DFT results

compound & space group & method & result & observed \\
\hline
LaCuOS (lanthanum copper oxysulfide) & P4/nmm, No. 129 & revTPSS & computed band gap 1.66 eV & band gap 3.1 eV (298 K) \\
UO & Fm-3m & r²SCAN0 & spin moment of U 1.94 μB & - \\
zinc-blende boron monophosphide & F$\bar{4}$3m, No. 216 & r²SCAN0 & electronic permittivity 8.12 & electronic permittivity 8.2 (zinc-blende) \\
dolomite calcium magnesium dicarbonate & - & vdW-DF2 & volume 11.2 Å³ per atom & volume 10.67 Å³/atom (297 K, diffraction) \\
Ba2GdNbO6 & I4/m & HSE06+D3 & magnetic moment 0.70 μB per atom & - \\
CdI2-type TiCl2 & P-3m1 & MACE-MPA-0 (a learned potential that was trained on PBE), at its own relaxed structure and not DFT's & formation energy -1.45 eV per atom & formation enthalpy -515.5 kJ/mol, or -1.781 eV/atom (assessment of solution and chlorination calorimetry) \\
Rb$_{2}$AgVS$_{4}$ & Fddd, No. 70 & rVV10 & computed band gap 1.29 eV & - \\
fluorite-type cobalt disilicide & - & B3LYP & lattice constant a 5.356 Å & a = 5.37 Å (CaF2 type) \\